According to HSE06, Mg3Zn3S4Se2 (P3m1) (-1% uniaxial strain along [1-100]) has a lattice constant a of 3.959 Å, a lattice constant c of 19.58 Å, a density of 3.445 g/cm³, a mean distance to the nearest neighbour of 2.402 Å, a shortest distance from S to its first shell of neighbours of 2.345 Å and a longest distance from S to its first shell of neighbours of 2.457 Å. According to r2SCAN+rVV10, MnNi6Cu (P4/mmm) has a density of states within about 0.2 eV of the Fermi level of 0.757 states/eV per atom, a spin polarisation near the Fermi level of -58.44 % and a largest spin moment on one atom of 3.581 μB. According to PET-OMat-S (machine-learned potential), ScNiGa (P-62m) has an elastic constant C44 of 71.89 GPa, a Poisson's ratio (Hill average) of 0.296, a longitudinal speed of sound in a polycrystal of 5.353 km/s, a transverse speed of sound in a polycrystal of 2.882 km/s and an elastic Debye temperature of 383.1 K. At the r2SCAN level, SrRh2Si2 (I4/mmm) shows a density of states within about 0.4 eV of the Fermi level of 0.315 states/eV per atom, a shear modulus (Hill average) of 71.54 GPa, a Young's modulus (Hill average) of 170.4 GPa, an elastic constant C11 of 236.4 GPa, an elastic constant C12 of 97.79 GPa and an elastic constant C13 of 51.27 GPa. According to PBEsol, RbKMg2BiSb (Amm2) has a density of 4.194 g/cm³, a mean distance to the nearest neighbour of 3.177 Å, a lattice constant a of 9.750 Å, a lattice constant b of 9.710 Å and a lattice constant c of 16.86 Å. In the lab, unstrained BeSe (zincblende, F-43m) shows a smallest direct gap of 5.5 eV (direct gap at zone centre). According to DD-PBE0, zinc-blende BeSe (F-43m) (-2% biaxial strain in the (111) plane) has a calculated smallest direct gap of 5.453 eV. According to rVV10, C4H4N6S2 (C2/c) (at 8 GPa) (remark: without LO-TO splitting) has a top optical phonon of 3193 cm-1. According to r2SCAN, VCu3 (P63/mmc) (remark: not the ground state) has a volume of 12.4 Å³/atom. According to BEEF-vdW, Pb4Zn2Se5Te (P3m1) has an energy of formation of -0.46 eV/atom. At the WC level, NiCu (C2) (remark: doubtful) shows a spin polarisation near the Fermi level of -33.63 %. At the WC level, a 2D sheet of Mo2S3Te (remark: doubtful) shows an electron affinity of 4.55 eV. At the PBEsol+DMFT level, Fe3CoPt2 (P2/m) (-1.2% biaxial strain in the (010) plane) shows a largest lasting moment of a d shell in the paramagnet of 2.392 μB and a largest instantaneous moment of a d shell of 2.690 μB. At the BEEF-vdW level, Y2Cu2Ga (Cmmm) shows an energy of formation of -0.41 eV/atom. At the r2SCAN+rVV10 level, FePt3Ni2 (P-1) (P-1 order) shows a net moment of 0.99 μB/atom. At the HSE06 level, Ba2IrAu (R3m) shows a calculated band gap of 0.00 eV. At the vdW-DF2 level, CrIr3Rh2 (Amm2) shows a calculated band gap of 0.00 eV. Measurements on unstrained Ta2Te3 (C2/m) find a volume of 25.83 Å³/atom (diffraction). At the rev-vdW-DF2 level, Ta2Te3 (C2/m) (+1% biaxial strain in the (001) plane) shows a volume of 26.7 Å³/atom. At the PBEsol level, Mn2Ir5Rh5 (Pmmm) (+1.5% shear strain between [010] and [100]) shows a net moment of 0.31 μB/atom. At the SCAN level, CaPdP (P63/mmc) shows a density of states within about 0.2 eV of the Fermi level of 0.568 states/eV per atom. At the r2SCAN level, RhPd2Pt2 (C2/m) shows a volume of 14.8 Å³/atom. At the r2SCAN+rVV10 level, IrC4N2H4Br2 (Cmmm) (remark: doubtful) shows a lattice constant c of 3.716 Å. According to HSE06, PbMn2F6 (P-31m) (spins alternating (0001) planes) has a largest spin moment on one atom of 4.641 μB. According to SOGGA, Zr3Se2Te4 (P-3m1) has a density of states within about 0.2 eV of the Fermi level of 0.303 states/eV per atom. At the PBEsol level, VWMoPd (I4mm) shows a density of states within about 0.4 eV of the Fermi level of 0.704 states/eV per atom. According to HSE06, SrMoWS6 (C2/m) has a density of 4.374 g/cm³, a mean distance to the nearest neighbour of 2.385 Å, a lattice constant a of 5.940 Å, a lattice constant b of 10.63 Å, a lattice constant c of 13.57 Å and a β of the conventional cell of 97.39 °. According to SevenNet-l3i5 (machine-learned potential), double perovskite NaBa2O6I has a longitudinal speed of sound in a polycrystal of 4.883 km/s, a transverse speed of sound in a polycrystal of 2.779 km/s and an elastic Debye temperature of 371.7 K. According to PBEsol, V4NiGaC2 (P-6m2) (remark: doubtful: two programs disagree under PBEsol) has an extinction coefficient at 589 nm of 3.493. At the r2SCAN level, Pb4Cd2Se3Te3 (Cm) (at 1.5 GPa) shows a calculated band gap of 0.57 eV. According to HSE06, TaMoIrRh (Pmmm) (on the lattice of WMoIrRh) has a density of states within about 0.2 eV of the Fermi level of 0.607 states/eV per atom, a shear modulus (Hill average) of 151.7 GPa, a Young's modulus (Hill average) of 397.7 GPa, a Poisson's ratio (Hill average) of 0.311, a longitudinal speed of sound in a polycrystal of 5.805 km/s and a transverse speed of sound in a polycrystal of 3.041 km/s. At the vdW-DF-cx level, ZrIr2Pd (P4/mmm) shows a bulk modulus of 260 GPa. According to rVV10, CH3SiNO (Pnma) (+1% biaxial strain in the (001) plane) has a calculated band gap of 5.45 eV. At the r2SCAN+rVV10 level, Rh7Ag (Fm-3m) shows a volume of 14.0 Å³/atom.